Q: What does HSE06@PBE give for ZnSnO2 (P4mm)?
A: The calculated energy band gap is 2.2 eV.

Task: estimate the GW (G0W0 from LDA) result for PbTiO2S (#99).
Answer: calculated minimum vertical band gap 2.569 eV

Task: estimate the DFT-PBEsol result for sodium zinc antimonide (#129).
Answer: density 4.880 g/cm³, ⟨d_NN⟩ 2.903 Å, lattice parameter a 4.396 Å, cell length c 7.399 Å and mean bond length between the Zn site and its 4 nearest neighbours 2.748 Å
In the lab, it shows a = 4.442 Å.

Task: estimate the DFT-PBE result for SRO327 (#139).
Answer: magnetic moment 0.3 Bohr magnetons per atom

Q: What does DFT-PBEsol give for Ba2ZrTaO6 (#123)?
A: The lowest optical-branch frequency at the BZ center (negative for an imaginary mode) is 93.18 cm⁻¹.

Task: estimate the rev-vdW-DF2 result for ordered SnS0.375Se0.375Te0.25 (#6).
Answer: hole effective mass (harmonic mean over directions) 0.321 m₀

Task: estimate the DFT-r2SCAN result for InGaAsCl (#160).
Answer: conduction-band effective mass 0.57 m₀

Task: estimate the PET-OMAD-S (machine-learned potential) result for Sn5Sb (#8) (+2.25% shear strain between [010] and [100]).
Answer: strain energy 0.603 meV per atom and shear stress σ_s 0.330 GPa